FeNb15O11 (space group No. 123)
functional: r²SCAN
maximum local magnetic moment: 2.19 Bohr magnetons
energy of the lowest non-ferromagnetic order relative to the ferromagnetic state: -29 meV per magnetic atom

LaMnF6 (space group No. 15)
functional: r2SCAN+U
maximum local magnetic moment: 3.27 Bohr magnetons
magnetic polarization J: 0.00 T
energy of the lowest non-ferromagnetic order relative to the ferromagnetic state: -0.7 meV per magnetic atom

MoTc2Ni3Si3 (space group No. 62)
functional: r²SCAN
remark: the magnetic order is undecided
maximum local magnetic moment: 0.28 Bohr magnetons
magnetic polarization J: 0.07 T
spin polarization ratio at the Fermi energy (absolute value): 5 %
energy of the lowest non-ferromagnetic order relative to the ferromagnetic state: 0.0 meV per magnetic atom

CrZr2AsSe4 (space group No. 156)
functional: r2SCAN+rVV10
maximum local magnetic moment: 2.90 Bohr magnetons
magnetic polarization J: 0.00 T
spin polarization ratio at the Fermi energy (absolute value): 37 %
energy of the lowest non-ferromagnetic order relative to the ferromagnetic state: -82 meV per magnetic atom

Ti2Fe3Co4Si3 (space group No. 164)
functional: r²SCAN
maximum local magnetic moment: 2.96 Bohr magnetons
magnetic polarization J: 0.69 T
spin polarization ratio at the Fermi energy (absolute value): 100 %
energy of the lowest non-ferromagnetic order relative to the ferromagnetic state: 5 meV per magnetic atom

Ir2FeGa (space group No. 124)
functional: r²SCAN
maximum local magnetic moment: 3.39 Bohr magnetons
magnetic polarization J: 0.00 T
spin polarization ratio at the Fermi energy (absolute value): 0.00 %
energy of the lowest non-ferromagnetic order relative to the ferromagnetic state: -65 meV per magnetic atom

Mo3Te5 (space group No. 8)
functional: r2SCAN+rVV10
remark: the magnetic order is undecided
maximum local magnetic moment: 0.29 Bohr magnetons
magnetic polarization J: 0.02 T
spin polarization ratio at the Fermi energy (absolute value): 3 %
energy of the lowest non-ferromagnetic order relative to the ferromagnetic state: 0.0 meV per magnetic atom

Ti2Zn3Si (space group No. 99)
functional: r²SCAN
maximum local magnetic moment: 0.56 Bohr magnetons
magnetic polarization J: 0.00 T
spin polarization ratio at the Fermi energy (absolute value): 0.00 %
energy of the lowest non-ferromagnetic order relative to the ferromagnetic state: -14 meV per magnetic atom

Cu3AlO6 (space group No. 51)
functional: r²SCAN
remark: the magnetic order is undecided
maximum local magnetic moment: 0.71 Bohr magnetons
spin polarization ratio at the Fermi energy (absolute value): 31 %

Ag2CuPO4 (space group P21/c)
functional: r2SCAN+rVV10
remark: the magnetic order is undecided
maximum local magnetic moment: 0.68 Bohr magnetons
magnetic polarization J: 0.00 T
spin polarization ratio at the Fermi energy (absolute value): 0.00 %
energy of the lowest non-ferromagnetic order relative to the ferromagnetic state: -1 meV per magnetic atom

CoMoTeO6 (space group P21212)
functional: r2SCAN+U+rVV10
maximum local magnetic moment: 2.61 Bohr magnetons
magnetic polarization J: 0.00 T
energy of the lowest non-ferromagnetic order relative to the ferromagnetic state: -12 meV per magnetic atom
expt.: ordered moment 3.13 μB (for Co, 10 K, powder neutron diffraction)

V2SiO4 (space group No. 62)
functional: r2SCAN+U
remark: the magnetic order is undecided
maximum local magnetic moment: 2.27 Bohr magnetons
magnetic polarization J: 0.00 T
energy of the lowest non-ferromagnetic order relative to the ferromagnetic state: -66.8 meV per magnetic atom